DFT results

When hcp gold (P63/mmc, hexagonal) is calculated with MACE-MPA-0 (machine-learned potential), the atomic volume is 18 Å^3/atom. Experimentally, it has a volume of 17.77 Å³/atom (diffraction).
We ran DFT-PBE on MgCdZn2O4 (Amm2, orthorhombic) (uniaxially strained by +1% along [100]) and found that its atomic volume is 14 Å^3/atom.
When Ti2AlN (P63/mmc) (-0.5% biaxial strain in the (10-10) plane) is calculated with DFT-PBEsol, the atomic volume is 13 Å^3/atom.
When AuCuSn2 (Imm2, orthorhombic) ((100) in-plane biaxial strain of +3%) is calculated with DFT-PBE, the atomic volume is 22 Å^3/atom.
We ran SevenNet-0 (machine-learned potential) on GeSi5 (P2/m, monoclinic) (at 2 GPa) and found that its atomic volume is 20 Å^3/atom.
We ran PET-OMat-S (machine-learned potential) on Pd3IrPt2Ge3 (Pm, monoclinic) ((010) in-plane biaxial strain of +3%) and found that its atomic volume is 16 Å^3/atom.
When zinc(II) selenide is calculated with MACE-MPA-0 (machine-learned potential), the atomic volume is 24 Å^3/atom. Measurements on it find a volume of 22.76 Å³/atom (diffraction).
When Pb3Ti2SiO9 (P4/mmm, tetragonal) (at 7.5 GPa) is calculated with DFT-PBEsol, the atomic volume is 11 Å^3/atom.